DFT results

With GGA-PBE, we obtain for tetragonal MoSi4W (#129) a lattice constant a of 3.227 Å, a lattice constant c of 15.75 Å, a density of 7.942 g/cm³, a mean distance to the nearest neighbour of 2.608 Å and a shortest distance between two atoms of 2.592 Å.
With GGA-PBEsol, we obtain for a (001) film of ZrGeO4 (about 10 Å thick) a lattice constant a of 4.872 Å, a lattice constant b of 4.872 Å, a mean distance to the nearest neighbour of 1.836 Å and a height between the outermost atoms of 9.681 Å.
With GGA-PBEsol, we obtain for a two-dimensional (2D) nanosheet of B2CS a lattice constant a of 2.847 Å, a mean distance to the nearest neighbour of 1.699 Å, a height between the outermost atoms of 2.692 Å and a mean distance from S to its 3 nearest neighbours of 1.885 Å.
With GGA-PBEsol, we obtain for TiWSi4 (F222) a lattice constant a of 4.648 Å, a lattice constant b of 8.186 Å, a lattice constant c of 8.536 Å, a density of 7.037 g/cm³, a mean distance to the nearest neighbour of 2.505 Å and a shortest distance between two atoms of 2.483 Å.
With GGA-PBE, we obtain for Pt substituting for Ni (next to 4 Co, 6 Cu and 2 Ni) in CoNiCu2 (Cm) (25% Pt) a lattice constant a of 8.462 Å, a lattice constant b of 2.537 Å, a lattice constant c of 8.889 Å, a mean distance from the doped site to its 12 nearest neighbours of 2.584 Å and a change in volume per atom of 3.175 %.
Calculations on S_P in trigonal IPTi (#156) (1 in 9) with PBE+D3(BJ) yield a lattice constant a of 3.651 Å, a lattice constant c of 5.973 Å, a mean distance from the doped site to its 3 nearest neighbours of 2.424 Å and a change in volume per atom of 0.369 %.
With GGA-PBEsol, we obtain for tetragonal Al2GaN4Sc (#111) a lattice constant a of 4.509 Å, a lattice constant c of 4.562 Å, a density of 4.023 g/cm³, a mean distance to the nearest neighbour of 1.937 Å and a mean distance from Ga to its 4 nearest neighbours of 1.974 Å.
With GGA-PBEsol, we obtain for Al_Mg in trigonal MgO2Zn (#156) (under -1.5% of biaxial strain in the (0001) plane, 1 in 9) a lattice constant a of 3.218 Å, a lattice constant c of 5.222 Å, a mean distance from the doped site to its 4 nearest neighbours of 1.799 Å and a change in volume per atom of 0.159 %.
Measurements on Ga2Y (P6/mmm) find a = 4.211, c = 4.112 Å (diffraction). With GGA-PBE, we obtain for hexagonal Ga2Y (#191) a lattice constant a of 4.234 Å, a lattice constant c of 4.106 Å, a density of 5.947 g/cm³, a mean distance to the nearest neighbour of 2.694 Å and a shortest distance between two atoms of 2.445 Å.
With GGA-PBE, we obtain for Zn_Al in trigonal Al2CaGe2 (#164) (1 in 12) a lattice constant a of 4.203 Å, a lattice constant c of 7.200 Å, a mean distance from the doped site to its 4 nearest neighbours of 2.602 Å and a change in volume per atom of -0.099 %.
With GGA-PBE, we obtain for GaAlAsSb (R3m) (under +2% of biaxial strain in the (0001) plane (on the ordered crystal's own axes)) a lattice constant a of 4.307 Å and a lattice constant c of 20.57 Å.
With r²SCAN, we obtain for Ag substituting for Sn in SnGeO4 (P-421m) (1 in 4) a lattice constant a of 4.578 Å, a lattice constant c of 6.120 Å, a mean distance from the doped site to its 6 nearest neighbours of 2.070 Å and a change in volume per atom of -0.157 %.
Calculations on Na_Mg in tetragonal MgSe4SnZn (#82) (1 in 5) with GGA-PBEsol yield a lattice constant a of 5.838 Å, a lattice constant c of 10.98 Å, a mean distance from the doped site to its 4 nearest neighbours of 2.779 Å and a change in volume per atom of 1.069 %.
With GGA-PBEsol, we obtain for Ga_Si in alpha-diplatinum silicide (1 in 8) (remark: doubtful: the cells may differ in a second way, such as a distortion that only some of them made, so their differences needn't come from the stated change) a lattice constant a of 4.045 Å, a lattice constant c of 5.631 Å, a mean distance from the doped site to its 8 nearest neighbours of 2.512 Å and a change in volume per atom of 0.336 %.
With GGA-PBEsol, we obtain for Zn substituting for Ga (site 5 of 5) in Ga5As4Sb (Cm) (1 in 15) (remark: doubtful) a lattice constant a of 7.030 Å.
With PBE+D3(BJ), we obtain for trigonal Ga2SSe (#156) a lattice constant a of 3.695 Å and a lattice constant c of 15.63 Å.